{"compound": "orthorhombic Ru2P", "space_group": "Pnma", "method": "PET-OMAD-S (machine-learned potential)", "enthalpy of formation [eV per atom]": -0.5}
{"compound": "orthorhombic Nb2Zr2TiHfN6", "space_group": "Amm2", "method": "PBEsol", "remark": "doubtful: the cell and its end members may not have kept one structure", "mixing enthalpy with respect to I4mm HfZrNbN3 and I4mm TiZrNbN3 [meV/atom]": 3.870}
{"compound": "rock-salt HfC", "space_group": "Fm-3m", "system": "(110) surface, 9.7 Å film", "method": "LDA (VWN)", "DOS near EF (about ±0.2 eV) [states/eV per atom]": 0.321}
{"compound": "tetragonal CuAl", "space_group": "P4/mmm", "system": "(110) facet, 6.0 Å film", "method": "EAM (force field)", "specific surface energy [J/m2]": 1.3}
{"compound": "β-GaS", "space_group": "P6_3/mmc", "method": "PBE0@PBE", "calculated largest energy gap near the Fermi level [eV]": 3.000, "calculated gap between the highest occupied and lowest unoccupied levels [eV]": 3.000, "measured": "band gap 2.5 eV"}
{"compound": "orthorhombic ordered GaP0.5Sb0.5", "space_group": "Pmn2_1", "system": "(100) facet, 4.1 Å film", "method": "PBE", "specific surface energy [J/m2]": 0.3}
{"compound": "Nb4C3N2", "space_group": "C2/m", "method": "PET-OMat-S (machine-learned potential)", "volume [Å^3/atom]": 13}
{"compound": "FeB-type TiSi", "system": "(100) facet, 6.5 Å film", "method": "PBEsol", "remark": "doubtful: it includes the strain energy of another functional's geometry", "specific surface energy [J/m2]": 2.5}
{"compound": "monoclinic Cu2SeO5", "space_group": "C2/m", "method": "PBE", "net magnetization [Bohr magnetons per atom]": 0.0}
{"compound": "cubic PtZrGe", "space_group": "F-43m", "system": "(110) facet, 10.8 Å film", "method": "WC", "electron affinity χ [eV]": 3.5}
{"compound": "ScCu2AlO4", "space_group": "C2/m", "system": "(010) surface, 7.6 Å film", "method": "PBEsol", "specific surface energy [J/m2]": 1.1}
{"compound": "orthorhombic ordered WGe0.25Si1.75", "space_group": "Amm2", "system": "neutral vacant silicon site (Va_{Si}) (site 4 of 5), 24-atom cell", "method": "LDA", "DOS near EF (about ±0.4 eV) [states/eV per atom]": 0.344}
{"compound": "trigonal WTaN2", "space_group": "P3m1", "method": "LDA", "remark": "doubtful: it includes the strain energy of another functional's geometry", "enthalpy of formation [eV per atom]": -0.9}
{"compound": "spinel Co2SiO4", "method": "PBE", "volume [Å^3/atom]": 10, "measured": "Co2SiO4 (Pnma): volume 10.51 Å³/atom (55 K, diffraction)"}
{"compound": "tetragonal CuFe", "space_group": "P4/mmm", "system": "(110) facet, 7.0 Å film", "method": "EAM (force field)", "specific surface energy [J/m2]": 1.5}
{"compound": "monoclinic Ba2N2C2S2ICl", "space_group": "Pm", "method": "revPBE", "remark": "doubtful: it includes the strain energy of another functional's geometry", "mixing enthalpy with respect to P21/m BaNCSCl and P21/m BaNCSI [meV/atom]": 11.66}
{"compound": "GeCr2SiTe6", "space_group": "R3", "system": "sheet, 2 layers", "method": "MACE-MPA-0+D3(BJ) (machine-learned potential)", "energy of cleavage [J/m2]": 0.5}
{"compound": "trigonal NbHfCN", "space_group": "P3m1", "system": "oxygen substituting for nitrogen (O_{N}), 1 in 9", "method": "PBE", "DOS near EF (about ±0.4 eV) [states/eV per atom]": 0.217}
{"compound": "silver subfluoride (Ag2F)", "system": "(11-20) facet, 5.9 Å film", "method": "PBEsol", "DOS near EF (about ±0.2 eV) [states/eV per atom]": 0.136}
{"compound": "orthorhombic SnMg14Sb", "space_group": "Amm2", "system": "neutral tin antisite on the magnesium site (Sn_{Mg}) (site 1 of 7), 32-atom cell", "method": "PBEsol", "remark": "doubtful", "DOS near EF (about ±0.4 eV) [states/eV per atom]": 0.414}
{"compound": "AlB2-type MnB2", "system": "neutral vacant manganese site (Va_{Mn}), 24-atom cell", "method": "AM05", "DOS near EF (about ±0.4 eV) [states/eV per atom]": 0.336, "spin polarization ratio near the Fermi energy [%]": 18.32, "total spin moment per cell [μ_B]": 3.721, "highest spin magnetic moment among all atomic sites [μ_B]": 2.232}
{"compound": "KAlF4", "space_group": "I-4m2", "method": "HSE06@PBE", "calculated smallest valence-to-conduction band gap at the same k-point [eV]": 8.592}
{"compound": "trigonal ordered MoS0.5Te1.5", "space_group": "P3m1", "system": "arsenic substituting for tellurium (As_{Te}) (site 3 of 3), 1 in 12", "method": "r2SCAN+rVV10", "lattice constant a [angstrom]": 3.437, "unit-cell parameter c [angstrom]": 13.57, "average distance from the dopant site to its 3 nearest neighbors [angstrom]": 2.585, "ΔV/V (per-atom volumes) [%]": -1.542}
{"compound": "ZrHfO4", "space_group": "I41/a", "method": "PBEsol", "mean clamped-ion dielectric constant": 5.365}
{"compound": "trigonal In4PAsSb2", "space_group": "P3m1", "system": "neutral antimony antisite on the phosphorus site (Sb_{P}), under -0.75% of biaxial strain in the (0001) plane (on the ordered crystal's own axes), 32-atom cell, from the pure elements", "method": "PBEsol", "formation energy [eV]": 0.2}
{"compound": "Na4ClF3", "space_group": "Pm-3m", "method": "optB88-vdW", "modulus of rigidity (Hill average) [GPa]": 25.22, "VRH Young's modulus [GPa]": 61.99, "Poisson's ratio (Voigt–Reuss–Hill average)": 0.229, "longitudinal acoustic velocity (polycrystalline average) [km/s]": 5.422, "speed of sound (shear waves, polycrystal) [km/s]": 3.214, "elastic Debye temperature θD [K]": 423.4}
{"compound": "α-GeTe", "space_group": "R3m", "system": "Bi substituting for Te, under +1% of biaxial strain in the (0001) plane, 1 in 16", "method": "PBEsol", "ΔE_sub [eV]": 0.9}
{"compound": "monoclinic ordered WS1.5Se0.5", "space_group": "Pm", "system": "isolated sheet, 1 layer", "method": "r2SCAN+D3(BJ)", "harmonic average of the effective mass of holes over crystal directions [mₑ]": 0.406}
{"compound": "cubic ZnLi", "space_group": "Fd-3m", "method": "PBE+D3(BJ)", "DOS near EF (about ±0.2 eV) [states/eV per atom]": 0.292, "mean Fermi velocity ⟨vF⟩ [10⁵ m/s]": 10.39}
{"compound": "monoclinic ordered Hf0.5Zr0.5S2", "space_group": "C2/m", "system": "isolated sheet, 2 layers", "method": "LDA", "calculated VBM–CBM gap [eV]": 0.8}
{"compound": "SnGeO4", "space_group": "I41md", "system": "neutral O vacancy (next to 2 Ge and 1 Sn), 36-atom cell, from the pure elements", "method": "PBE+D3(BJ)", "remark": "doubtful: it includes the strain energy of another functional's geometry", "formation energy [eV]": 3.7}
{"compound": "MgZn5O6", "space_group": "P3m1", "system": "neutral Mg-on-Zn antisite (site 1 of 5), 36-atom cell", "method": "PBEsol", "average outward displacement of the defect's nearest neighbors [angstrom]": -0.009, "largest atomic shift in the host crystal [angstrom]": 0.037}